First-principles data

With WC, we obtain for the intermetallic HfAu2Al (10-10) surface (P6_3/mmc, hexagonal) (7.6 Å slab) a calculated band gap of 0.0 eV.
Calculations on the (001) surface of ZrNi2Ge3 (I4/mmm) (11.9 Å film) with DFT-LDA yield a calculated band gap of 0.0 eV.
Calculations on Pt2PdCu3 (P4/mmm) with DFT-LDA yield a calculated band gap of 0.0 eV.
Calculations on the (010) surface of Ba2CN2I2 (C2/m) (4.7 Å film) with hybrid DFT (HSE06) yield a calculated band gap of 4.2 eV.
With HISS, we obtain for the (100) surface of ZrWCoSi2 (I-4m2) (5.6 Å film) a calculated band gap of 0.0 eV.
Calculations on a (100)-oriented surface of sodium indium sulfide Na5InS4 (P2_1/m, monoclinic) (13.4 Å slab) with EV93 yield a calculated band gap of 2.2 eV.
With r2SCAN+rVV10, we obtain for the Cd3Zn2Se2Te3 (100) surface (Imm2, orthorhombic) (4.3 Å slab) a calculated band gap of 2.0 eV.
With HISS, we obtain for intermetallic LuPdAu3 (Cm, monoclinic) a calculated band gap of 0.0 eV.
With sX-LDA, we obtain for the copper zinc iodide Cu2ZnI4 (I-42m, tetragonal) a calculated band gap of 3.1 eV. Experiment gives Cu2ZnI4 (I-42m) a band gap of 3.1 eV (film, optical absorption).
Calculations on the intermetallic Ir3Zn7 (100) surface (C2/m, monoclinic) (6.7 Å slab) with hybrid DFT (HSE06) yield a calculated band gap of 0.0 eV.
Calculations on Ga2BP3 (P3m1, trigonal) with DFT (r2SCAN) yield a calculated band gap of 1.1 eV.
Calculations on a (10-11) film of Al (about 11 Å thick, with Co for the outermost Al) with hybrid DFT (HSE06) yield a calculated band gap of 0.0 eV.